According to DD-r²SCANH, substitutional Cu on the Al site (Cu_Al) in delafossite silver aluminium oxide (#166) (1 in 7) has a theoretical gap between filled and empty levels of 2.047 eV, a net spin moment of the cell of 2 μB and a largest spin moment on one atom of 0.993 μB. According to r2SCAN, Ta5W (P4/mmm) has a lattice constant a of 3.268 Å, a lattice constant c of 9.902 Å, a density of 17.09 g/cm³, a mean distance to the nearest neighbour of 2.820 Å and a shortest distance between two atoms of 2.795 Å. According to r²SCAN+D3(BJ), substitutional Sn on the As site (Sn_As) (site 1 of 3) in ScAs3S6 (#11) (1 in 12) (remark: doubtful: the cells may differ in a second way, such as a distortion that only some of them made, so their differences needn't come from the stated change) has a substitution energy of -0.40 eV. According to r2SCAN, Al2In4N4SbP (Cm) has a density of states within about 0.4 eV of the Fermi level of 0.046 states/eV per atom, a shear modulus (Hill average) of 49.21 GPa, a Young's modulus (Hill average) of 128.2 GPa, an energy of mixing from AlIn2N2P and AlIn2N2Sb in the Imm2 structure of 17.22 meV/atom, a Poisson's ratio (Hill average) of 0.303 and a longitudinal speed of sound in a polycrystal of 5.547 km/s. At the rVV10 level, IrSnS4 (#10) shows a lowest optical phonon at the zone centre (negative if imaginary) of 83.00 cm⁻¹. According to r2SCAN, Sr4Cu4Si3Ge5 (Cm) (remark: doubtful: this method may have relaxed the cell to another structure than the given one) has an energy of mixing from SrCuSi2 and SrCuGe2 in the Cmcm structure of 5.249 meV/atom. At the r2SCAN level, neutral antisite Au on the Ag sublattice (Au_Ag) (site 1 of 7) in AuAg12Sn3 (#38) (32-atom cell) shows a mean outward shift of the defect site's first shell of neighbours of 0.001 Å and a largest shift of a host atom of 0.034 Å. According to PBEsol, Cs2KRbCa4Bi4 (#107) has a transverse speed of sound in a polycrystal of 1.358 km/s and an elastic Debye temperature of 129.4 K. According to HSE06, In3AsSSe2 (#31) has a lattice constant a of 4.149 Å, a lattice constant b of 16.73 Å, a lattice constant c of 5.976 Å, a density of 4.879 g/cm³, a mean distance to the nearest neighbour of 2.542 Å and a shortest distance between two atoms of 2.502 Å. At the HSE06 level, a (11-20) thin film of BaSrCu2Si2 (about 8 Å thick, with Cs for the outermost Ba) (remark: doubtful: this k-mesh is coarse for a metal) shows a work function of 2.98 eV. According to r2SCAN, the (11-20) surface of WMoCrC3 (P3m1) (8.5 Å film) has a work function of 4.42 eV. According to r2SCAN, a (10-11) thin film of MgPd6Ga8 (about 12 Å thick (on the ordered crystal's own axes), with Sn for the outermost Ga) has a density of states within about 0.2 eV of the Fermi level of 0.325 states/eV per atom. At the WC level, a (110) slab of VWSn (#139) (8.9 Å film) shows a density of states within about 0.2 eV of the Fermi level of 0.902 states/eV per atom, a spin polarisation near the Fermi level of -5.28 % and a largest spin moment on one atom of 0.945 μB. At the PBEsol level, the (001) surface of PtGeSb (P21/c) (5.8 Å film) shows a mean distance to the nearest neighbour of 2.463 Å, a distance between the film's outermost nuclei of 2.926 Å and a shortest distance between two atoms of 2.408 Å. At the HSE06 level, substitutional Ga on the Nb site (Ga_Nb) in monoclinic wolframite scandium orthoniobate (1 in 4) shows a theoretical widest gap near the Fermi level of 2.727 eV, a theoretical gap between filled and empty levels of 1.794 eV, a net spin moment of the cell of 2 μB and a largest spin moment on one atom of 0.720 μB. As measured, undoped ScNbO4 (monoclinic wolframite-type, P2/c) has a band gap of 4.8 eV (powder, UV-vis diffuse reflectance). According to r2SCAN, MgAg2SiTe3S (#8) has a volume of 28.5 Å³/atom.